Computed values

When In3B2As5 (I-4m2) is calculated with r2SCAN meta-GGA, the density of states within about 0.2 eV of the Fermi level is 0.043 states/eV per atom.

When RbK2F3 (No. 71) is calculated with PET-MAD-S 1.6 (machine-learned potential), the volume is 21.0 Å³/atom.

When monoclinic Nb6C5 (C2/m) is calculated with GGA-PBEsol, the density of states within about 0.4 eV of the Fermi level is 0.349 states/eV per atom.

When Sr4Pd3PtAs4 (C2) is calculated with optB88-vdW, the calculated band gap is 0.00 eV.

When La2ScInO6 (No. 148) (with the lattice vectors of La2AlInO6) is calculated with GGA-PBEsol, the lowest optical phonon at the zone centre (negative if imaginary) is -78.53 cm⁻¹.

We ran GGA-PBEsol on SrTeF6 (No. 12) (remark: doubtful) and found that its hole mass (harmonic mean over directions) is 1.152 m_e.

When Sc3In3Sn2GeAl3 (No. 2) is calculated with HISS, the density of states within about 0.4 eV of the Fermi level is 0.327 states/eV per atom and the energy of mixing from ScInSnAl and ScInGeAl in the Pmmm structure is 4.709 meV/atom.

We ran r2SCAN meta-GGA on NaH3N3C3O3Cl (No. 160) (biaxial ε_∥ = -2.25%, (0001) plane) and found that its energy relative to the unstrained cell is 2.820 meV/atom and its mean in-plane stress, positive in tension is -1.515 GPa.

When Rb2YScS4 (No. 164) is calculated with GGA-PBEsol, the mean electron mass is 0.66 m_e.

We ran MACE-MPA-0 (machine-learned potential) on CaRhCoP2 (I-4m2) and found that its energy of formation is -0.90 eV/atom.

We ran r2SCAN meta-GGA on Rb2MgGeTe4 (No. 121) (biaxial ε_∥ = +1.6%, (100) plane) (remark: without LO-TO splitting) and found that its top optical phonon is 258 cm-1.

When SiS2 (bulk chain structure of edge-sharing tetrahedra, Ibam) is measured, the highest zone-centre phonon is 630 cm⁻¹ (Raman). When CdI2-type SiS2 is calculated with PBEsol+D3 (remark: without LO-TO splitting), the top optical phonon is 575 cm-1.

When RbO2Cl (Cmcm) is calculated with PBEsol+D3(BJ), the volume is 18.8 Å³/atom.

We ran GGA-PBEsol on SrPdCu4 (P-6m2) and found that its elastic constant C33 is 203.9 GPa, its elastic constant C44 is 47.43 GPa, its Poisson's ratio (Hill average) is 0.313, its longitudinal speed of sound in a polycrystal is 4.574 km/s, its transverse speed of sound in a polycrystal is 2.385 km/s and its elastic Debye temperature is 316.5 K.

When Ga3BN4 (No. 215) is calculated with HSE06 hybrid DFT, the highest zone-centre vibration of the computed cell is 762.9 cm⁻¹ and the energy of mixing from GaN and BN in the F-43m structure is 216.8 meV/atom.

When Hf2Nb2CN3 (No. 65) is calculated with GGA-PBEsol, the energy of formation is -1.36 eV/atom.

We ran M11 on Rb4HCl3 (No. 65) (P = 6 GPa) and found that its calculated band gap is 9.55 eV.

We ran GFN1-xTB (tight binding) on Al5P2As3 (I-4m2) and found that its volume is 21.5 Å³/atom.

We ran r2SCAN meta-GGA on CGe2Pb3Si2 (No. 8) and found that its mean distance from Si to its nearest neighbour is 2.149 Å and its mean distance from Pb to its nearest neighbour is 2.372 Å.

When KIrTe2 (P-3m1) is calculated with GGA-PBEsol (remark: without LO-TO splitting), the top optical phonon is 185 cm-1.

We ran DFT-LDA on In4GaPSb4 (R3m) and found that its volume is 30.7 Å³/atom.

In experiments on unstrained CdS (sphalerite, F-43m), the band gap is 2.42 eV (298 K). We ran r2SCAN meta-GGA on zincblende CdS (-0.5% uniaxial deformation along [001]) and found that its calculated band gap is 1.52 eV.

We ran MACE-MPA-0 (machine-learned potential) on TiAu2 (I4/mmm) (-2.4% biaxial strain in the (100) plane) (remark: without LO-TO splitting) and found that its top optical phonon is 208 cm-1.

When InSeO3F (No. 11) is calculated with r2SCAN meta-GGA, the mean electronic relative permittivity is 3.088 and the long-wavelength refractive index (mean over directions) is 1.757.

We ran r2SCANh on SnGe2N4 (No. 74) (+1.5% (010) biaxial strain, out-of-plane dimension fixed) and found that its calculated smallest direct gap is 1.692 eV.

When Sc4C2SbTe (No. 187) is calculated with GGA-PBEsol (remark: doubtful), the resistivity from phonons at 300 K (along c) is 414.7 μΩ cm.

We ran GGA-PBEsol on TaGeSi (No. 22) and found that its volume is 15.1 Å³/atom.

We ran DFT-LDA on Co2MnIn (No. 225) and found that its lowest optical phonon at the zone centre (negative if imaginary) is 204.0 cm⁻¹.

We ran GGA-PBEsol on MgZn2Te3 (No. 44) and found that its energy of formation is -0.53 eV/atom.

When KRbMg3GeP4 (No. 3) is calculated with rSCAN (remark: doubtful: it includes the strain energy of another functional's geometry), the energy of formation is -0.64 eV/atom.

When Fe4RuIrAl6 (I4/mmm) is calculated with r2SCAN meta-GGA (remark: doubtful), the elastic Debye temperature is 345.5 K.

We ran GGA-PBEsol on MgPtAs (F-43m) and found that its lowest optical phonon at the zone centre (negative if imaginary) is 119.2 cm⁻¹, its electron-phonon coupling constant λ is 0.731 and its electrons' mean free path at 300 K is 4.736 nm.